DFT results

Formula; Space group; Case; experiment; Theory; Calculated band gap [eV]
Sc4Zr3O12; R3, no. 146; -; -; GGA-PBE; 4.03
K2AuAs; Cmcm, no. 63; -; -; r²SCAN+rVV10; 1.21
ZnAl2S4; Fd-3m; -; band gap 3.42 eV (spinel); DD-RSH-CAM with spin-orbit coupling; 3.84
wolframite-type GaTaO4; P2/c; -; band gap 4.61 eV (powder, diffuse reflectance); HSE06 hybrid DFT; 5.17
MgAl2Te2Br2; P3m1; -; -; HSE06 hybrid DFT; 2.36
BaIr2B2; Fddd, no. 70; -; -; GGA-PBE; 0.00
SrZnSb2; Imm2, no. 44; -; -; r2SCAN meta-GGA; 0.00
Ca6PbSn2; P-3m1, no. 164; -; -; HSE06 hybrid DFT; 1.01
orthorhombic FeGaO3; Pna21, no. 33; -; band gap 2.7 eV (approximate value, photocatalyst powder); r²SCAN+U; 2.61
NbGa3; I4/mmm; -; -; GGA-PBE; 0.00
LaCo2Ni2B4; P-4, no. 81; -; -; r2SCAN meta-GGA; 0.00
KYGeS4; P21, no. 4; -; band gap 3.15 eV; HSE06 hybrid DFT; 3.52
PbPtCl6; R-3m; -; -; r²SCAN+rVV10; 1.63
KTi2(BO3)3; P63/m; -; -; r²SCANh; 4.55
LiTlZn2Te4; I-42m, no. 121; -; -; an optimally tuned hybrid with spin-orbit coupling; 1.40
Pd4SnSb12; Im-3, no. 204; -; -; r2SCAN meta-GGA; 0.00
CsBi2F7; Cc, no. 9; no spin; -; r2SCAN meta-GGA; 5.18
Pb2HfSe4; Pbam, no. 55; -; -; HSE06+D3; 1.26
AgBaSeF; P4/nmm; -; -; HSE06 hybrid DFT; 2.27
Ba2Sr2Ta2O9; P-3m1; -; -; HSE06 hybrid DFT; 5.06
Cs2LiFe(CN)6; Fm-3m, no. 225; -; -; HSE06 hybrid DFT; 2.64
Tl3WO3F3; Pc, no. 7; -; -; r²SCAN+rVV10; 3.44
Ba3V2S8; R-3m, no. 166; -; -; GGA-PBE; 1.23
GeCl; P-3m1; -; -; HSE06 hybrid DFT; 1.15